Simulation summary

## CdSb2O6 (P-31m)
HSE06 results
calculated E_g^dir: 3.97 eV
calculated E_gap with SO coupling: 3.62 eV
ρ_calc: 6.47 g/cm3
signed distance to the hull of all other phases (positive above): -66 meV per atom
experimental value: band gap 3.48 eV (powder, diffuse reflectance)